| crystal | symmetry | case | method | volume [Å³ per atom] | experiment |
|---|---|---|---|---|---|
| VTaCN | P-6m2 | - | r2SCAN | 12 | - |
| Heusler HfPd2Al | Fm-3m | at 16 GPa | LDA | 15 | - |
| Ge2SiC | P-4m2 | -3% uniaxial strain along [001] | r2SCAN | 16 | - |
| B2NAs | P-4m2 | -1% biaxial strain parallel to (100) | GFN1-xTB (tight binding) | 9 | - |
| Rb3AgBr4 | Pm-3m | - | PBE | 39 | - |
| IrO2 | P42/mnm | at 4.5 GPa | r2SCAN | 10 | IrO2 (P42/mnm) at ambient pressure: volume = 10.68 Å³/atom (diffraction) |
| CaMg2SbAs | P-3m1 | 2:2 superlattice | PBEsol | 25 | - |
| ordered Ge0.75Si0.25 | P-4m2 | - | MS2 | 22 | - |
| fcc Hf | - | - | RPBE | 23 | Hf (P63/mmc): volume = 22.35 Å³/atom (diffraction) |
| L10 TiGa | P4/mmm | - | MACE-MPA-0 (machine-learned potential) | 16 | - |
| beta-Sn | I4_1/amd | - | PET-OMat-S (machine-learned potential) | 28 | volume = 27.06 Å³/atom (298 K, diffraction) |
| SrB2 | P6/mmm | - | RPBE | 14 | - |